1. layered hexagonal scandium mononitride: GGA-PBE mean atomic volume 13.6 Å³/atom [observed: ScN (Fm-3m): volume 10.94 Å³/atom (diffraction)]
2. WNbIr2Co4 (Amm2): DFT-LDA N(E) within ~0.2 eV of E_F 0.812 states/eV per atom, largest atomic spin magnetic moment 0.000 μ_B
3. Pb2SnTiS6 (Pm): DFT-LDA N(E) within ~0.2 eV of E_F 0.114 states/eV per atom
4. Fe3CoPdNi7 (Pmm2): GGA-PBEsol E_form -0.05 eV atom⁻¹
5. ε-indium monoselenide, biaxially strained by -2.4% in the (0001) plane: PBE+D3(BJ) (remark: without LO-TO splitting) highest Γ-point phonon frequency 232 cm-1 [observed: unstrained InSe (P-6m2): highest zone-centre phonon 226 cm⁻¹ (Raman scattering)]
6. PtMoSe4, 2D sheet: MS2 workfunction 4.85 eV
7. InAlPAs (Pm): r2SCAN meta-GGA mean atomic volume 24.2 Å³/atom
8. Fe9PtNi2 (P4/mmm): WC (remark: doubtful: it includes the strain energy of another functional's geometry) E_form 0.03 eV atom⁻¹
9. YNi4B (P6/mmm): DFT-LDA N(E) within ~0.4 eV of E_F 0.543 states/eV per atom
10. fluorite-type CoSi2 (Fm-3m), at 4 GPa: r2SCAN meta-GGA mean atomic volume 12.3 Å³/atom [observed: CoSi2 (Fm-3m) at ambient pressure: volume 12.87 Å³/atom (diffraction)]
11. CdZnBr4 (P2/m): rev-vdW-DF2 mean atomic volume 27.3 Å³/atom
12. 2H-barium manganite (P63/mmc): GGA-PBE (remark: not the ground state) largest atomic spin magnetic moment 2.814 μ_B [observed: ordered moment 1.31 μB (for Mn, 1.7 K, neutron powder diffraction)]
13. SrHfNi2Ga2 (Imm2), at 0.5 GPa: GGA-PBE (remark: doubtful) cell length a 3.800 angstrom, cell parameter along the b axis 8.155 angstrom, average of the 8 shortest interatomic distances from the Hf site 2.742 angstrom
14. LiFe6SnGe3 (R3m), biaxially strained by -0.8% in the (0001) plane: SevenNet-l3i5 (machine-learned potential) mean atomic volume 13.6 Å³/atom
15. silver tantalate (R-3c): r2SCAN meta-GGA largest normal-mode wavenumber at the simulation cell's Brillouin-zone center 926.7 cm-1
16. Mo4SSeTe6 (Pm): MACE-MPA-0+D3(BJ) (machine-learned potential) (remark: without LO-TO splitting) highest Γ-point phonon frequency 358 cm-1
17. gallium (Cmce), (100) plane strained biaxially by +1%, remaining dimensions unchanged: SevenNet-0 (machine-learned potential) (remark: doubtful: it relaxed to a cell whose proportions differ from the given one's by over 8%) strain energy 0.948 meV atom⁻¹, average in-plane normal stress (+ tensile, − compressive) 0.747 GPa
18. In2Ge2O7 (Fd-3m), -2% biaxial strain in the (001) plane: DFT-LDA calculated band gap 1.79 eV [observed: unstrained In2Ge2O7 (C2/m): band gap 4.43 eV]
19. zirconium titanate (Pmmm), +2% strain along [001], no Poisson relaxation: rigid-ion Morse (force field) strain energy 6.744 meV atom⁻¹, applied uniaxial stress (σ > 0 for tension) 8.903 GPa
20. InGaO3 (Cm), +2% uniaxial strain parallel to [010]: SevenNet-0 (machine-learned potential) strain energy 2.457 meV atom⁻¹, applied uniaxial stress (σ > 0 for tension) 3.082 GPa
21. Ti3V3Al2C4 (P3m1): r2SCAN meta-GGA volumetric mass density 4.694 g/cm³, average nearest-neighbor distance ⟨d_NN⟩ 2.178 angstrom, cell length a 2.998 angstrom, unit cell dimension c 18.11 angstrom, mean first-shell distance at the V site 2.060 angstrom
22. Ca2ZrTiO6 (I4/m), in the unit cell of Sr2ZrTiO6: HSE06 hybrid DFT calculated band gap 4.19 eV
23. Y4Pd4AlBi (P4/m): GGA-PBE E_form -0.86 eV atom⁻¹
24. K5LiSe3 (P-62m): SevenNet-l3i5 (machine-learned potential) (remark: without LO-TO splitting) highest Γ-point phonon frequency 385 cm-1